Crystal  Symmetry  Method  Result  experimental value
hcp Gd  P63/mmc  HSE06+D3  unit cell dimension a 3.570 Å; lattice parameter c 5.767 Å  a = 3.634, c = 5.781 Å (α, hP2, 298 K)
alpha-KHF2  I4/mcm, #140  rVV10  unit cell dimension a 5.629 Å; lattice parameter c 6.716 Å  a = 5.67, c = 6.81 Å (tetragonal)
triclinic La4Cu6MnS10  P-1, #2  B3LYP  unit cell dimension a 6.795 Å; b lattice parameter 7.410 Å; lattice parameter c 8.971 Å; α 83.69 degrees; ∠(a, c) 74.67 degrees; unit cell angle ∠(a, b) 89.78 degrees  -
MgGa2S4  C2/c  r²SCAN0  unit cell dimension a 12.806 Å; b lattice parameter 22.555 Å; lattice parameter c 6.387 Å; ∠(a, c) 108.49 degrees  -
α-BeH2  Ibam, #72  MS2  unit cell dimension a 4.083 Å; b lattice parameter 8.888 Å; lattice parameter c 7.599 Å  a = 4.16, b = 9.082, c = 7.707 Å (diffraction, on the paper's own axes)
AlB2-type VB2  -  PBEsol  unit cell dimension a 2.981 Å; lattice parameter c 2.986 Å  a = 3.006, c = 3.056 Å
rhombohedral K3B6O10Br  R3m, #160  SCAN  unit cell dimension a 10.086 Å; lattice parameter c 8.840 Å  a = 10.125, c = 8.869 Å (296 K, diffraction)
langasite-type Ca3Ga3TaSi2O14  -  revPBE  unit cell dimension a 8.291 Å; lattice parameter c 5.058 Å  a = 8.107, c = 4.982 Å (single crystal, single-crystal X-ray diffraction)